{"compound": "cubic perovskite strontium germanate", "experiment": "smallest direct gap 3.5 eV (cubic perovskite); SrGeO3 (triclinic, P-1): density 4.47 g/cm³ (direct density measurement)", "method": "r²SCANh", "calculated minimum direct band gap [eV]": 2.72, "density ρ [g/cm^3]": 6.35, "energy relative to competing phases [meV/atom]": 81}
{"compound": "half-Heusler LiMgSb", "method": "r²SCAN+rVV10", "calculated minimum direct band gap [eV]": 2.43}
{"compound": "monoclinic I3 Sc2", "space_group": "C2/m, monoclinic", "method": "HSE06", "calculated minimum direct band gap [eV]": 1.13, "calculated band gap with SOC [eV]": 0.88}
{"compound": "orthorhombic Cu1 Ga1 Hg2 S4", "space_group": "Pmn21, orthorhombic", "method": "HSE06", "calculated minimum direct band gap [eV]": 1.07, "calculated band gap with SOC [eV]": 1.06}
{"compound": "AgTeO3", "space_group": "P21/m", "method": "HSE06", "calculated minimum direct band gap [eV]": 2.89, "calculated band gap with SOC [eV]": 2.68}
{"compound": "Tl4PbSe3", "space_group": "I4/mcm", "experiment": "Tl4PbSe3 (tetragonal, P4/ncc): band gap 0.34 eV (single crystal, ellipsometry / UV-vis diffuse reflectance)", "method": "r²SCAN+rVV10", "calculated minimum direct band gap [eV]": 0.06}
{"compound": "tetragonal Ga1 Na1 Te2", "space_group": "I4/mcm, tetragonal", "method": "HSE06", "calculated minimum direct band gap [eV]": 1.04, "calculated band gap with SOC [eV]": 0.76}
{"compound": "Rb2Pb2Te3", "space_group": "C2/c", "method": "HSE06", "calculated minimum direct band gap [eV]": 1.13}
{"compound": "monoclinic B1 Mn2 O4", "space_group": "P21/c, monoclinic", "method": "HSE06", "calculated minimum direct band gap [eV]": 2.88, "density ρ [g/cm^3]": 4.26, "energy relative to competing phases [meV/atom]": 11}
{"compound": "tetragonal Ga2 S2 Te1", "space_group": "I41md, tetragonal", "method": "r2SCAN", "calculated minimum direct band gap [eV]": 2.59}
{"compound": "CaAl4S7", "space_group": "Pmn21", "method": "HSE06", "calculated minimum direct band gap [eV]": 4.53}
{"compound": "orthorhombic PoO2 (polonium dioxide)", "space_group": "Pbca, orthorhombic", "experiment": "PoO2 (cubic, Fm-3m): density 8.9 g/cm³ (298 K)", "method": "HSE06", "calculated minimum direct band gap [eV]": 3.62, "calculated band gap with SOC [eV]": 2.93, "density ρ [g/cm^3]": 8.73, "energy relative to competing phases [meV/atom]": -142}
{"compound": "wurtzite-stannite Ag2HgSnS4", "experiment": "band gap 1.32 eV (wurtzite-stannite); Ag2HgSnS4 (orthorhombic): density 5.774 g/cm³ (calculated from lattice parameters, X-ray)", "method": "HSE06+D3", "calculated minimum direct band gap [eV]": 1.12, "calculated band gap with SOC [eV]": 1.11, "density ρ [g/cm^3]": 5.79, "energy relative to competing phases [meV/atom]": -8}
{"compound": "tetragonal AuBr (gold monobromide)", "space_group": "P42/ncm, tetragonal", "method": "HSE06", "calculated minimum direct band gap [eV]": 2.54}
{"compound": "olivine-type Tm2ZnS4", "experiment": "band gap 3.6 eV (olivine type)", "method": "HSE06", "remark": "4f levels left out", "calculated minimum direct band gap [eV]": 3.37, "calculated band gap with SOC [eV]": 3.32}
{"compound": "monoclinic Mg2 N3 Nb1", "space_group": "C2/c, monoclinic", "method": "HSE06", "calculated minimum direct band gap [eV]": 3.02, "calculated band gap with SOC [eV]": 2.31}